Simulation summary

DFT-r2SCAN predicts that ScB4N5 [#82] (remark: doubtful) has an effective mass of electrons of 0.81 m_e.
TASK predicts that Ga3Se2S [#156] (-1.5% (0001) biaxial strain) has a hole effective mass (harmonic mean over directions) of 0.565 m_e.
rev-vdW-DF2 gives TaW2S6 [#8] (under uniaxial strain of +1.6% in the [010] direction) a calculated energy gap of 0.0 eV.
SevenNet-l3i5 (machine-learned potential) gives divanadium carbide [#164] an average volume per atom of 11 Å³ per atom. Experiment gives V2C (Pbcn) a volume of 10.99 Å³/atom (diffraction).
DFT-PBEsol predicts that LaAl2Si2 [P-3m1] has an enthalpy of formation of -0.4 eV atom⁻¹.
DFT-PBEsol gives ordered Hf0.5Ti0.5NiSi [#160] a minimum optical phonon frequency ω_min at the Γ point (imaginary modes negative) of 135.0 1/cm.
DFT-r2SCAN gives LiCrTe2 [#164] (FM configuration) a calculated energy gap of 0.2 eV.
DFT-r2SCAN predicts that KAgZnO2 [#12] has an effective mass of electrons of 0.32 m_e.
B3PW91 predicts that Sn2PbTe3 [#15] has a calculated energy gap of 0.9 eV.
DFT-PBEsol gives Pd2Ni3In3 [#189] an average volume per atom of 16 Å³ per atom.
DFT-HSE06 predicts that ordered TlAgSe0.5S0.5 [#51] has a calculated energy gap of 1.0 eV.
PBEsol+SOC gives vanadium dioxide(R) (under uniaxial strain of -0.75% in the [110] direction) a N(E) within ~0.2 eV of EF of 0.510 states/eV per atom, a highest spin magnetic moment among all atomic sites of 1.037 μ_B and a maximum on-site orbital magnetic moment (absolute value) of 0.024 μ_B.